First-principles data

Task: estimate the HSE06 hybrid DFT result for vacancy-ordered double perovskite cesium zirconium bromide.
Answer: calculated Eg 4.03 eV
Measurements on Cs2ZrBr6 (Fm-3m) find an optical gap of 3.76 eV (nanostructure, UV-visible absorption onset).